First-principles data

formula & theory & elastic constant C12 [GPa] & elastic constant C44 [GPa] & largest spin moment on one atom [μB] & Poisson's ratio (Hill average) & longitudinal speed of sound in a polycrystal [km/s] & transverse speed of sound in a polycrystal [km/s] & experiment \\
\hline
fcc Ni & revPBE & 145.6 & 121.8 & 0.635 & 0.291 & 5.855 & 3.180 & C12 = 153 GPa (fcc), C44 = 125 GPa (single crystal, 300 K), ordered moment = 0.6 μB (fcc, for Ni, 0 K, neutron diffraction), Poisson's ratio = 0.31 (polycrystal, 295 K), longitudinal speed of sound = 5480 m/s, or 5.48 km/s (polycrystal, unmagnetized), transverse speed of sound = 3 km/s (approximate) \\
α-Fe & DFT (PBE) & 152.6 & 97.99 & 2.160 & 0.313 & 6.147 & 3.206 & C12 = 134.7 GPa (bcc, single crystal, 298 K), C44 = 117.8 GPa (single crystal, 300 K), ordered moment = 2.2 μB (bcc, for Fe, 0 K, neutron diffraction), Poisson's ratio = 0.28 (α, bcc), longitudinal speed of sound = 5.952 km/s, transverse speed of sound = 3.23 km/s (polycrystal, 293 K) \\